Simulation summary

| compound | space group | functional | remark | result | expt. |
|---|---|---|---|---|---|
| CuNi(OH)$_{2}$F$_{2}$ | P2$_{1}$, no. 4 | DFT-HSE06 | - | calculated minimum direct energy gap 4.09 eV | - |
| Ca$_{5}$(BO$_{3}$)$_{3}$F | Cm, no. 8 | DFT-PBE | - | E$_{f}$ -3.0 eV per atom | - |
| RaSr$_{2}$I$_{6}$ | P31m, no. 157 | DD-RSH-CAM with spin-orbit coupling | - | calculated lowest direct band-to-band transition energy minus band gap in DD-RSH-CAM 0.00 eV | - |
| wurtzite CdS | - | HSEsol | - | calculated E$_{g}$ 2.1 eV | band gap = 2.42 eV |
| Na$_{2}$MnSnS$_{4}$ | I$\bar{4}$, no. 82 | DFT-r2SCAN | - | site magnetic moment (max.) 4.18 μ_B; net magnetization 0.00 T; ferromagnetic stabilization energy relative to the lowest competing magnetic order -7 meV per magnetic atom | - |
| Cs2RbAg3Bi2 | R-3m | r²SCAN+rVV10 | - | volumetric mass density 6.19 g cm⁻³; crystal binding energy relative to isolated atoms 2.42 eV per atom | - |
| Li3Ni2RuO6 | C2/m | r²SCAN+U | the magnetic order is undecided | site magnetic moment (max.) 1.56 μ_B; net magnetization 0.00 T; magnitude of the spin polarization at the Fermi level 0.0 %; ferromagnetic stabilization energy relative to the lowest competing magnetic order -66 meV per magnetic atom | - |
| KAu$_{4}$Si | Cmcm, no. 63 | DFT-r2SCAN | - | cell volume per atom 22 Å³ per atom | - |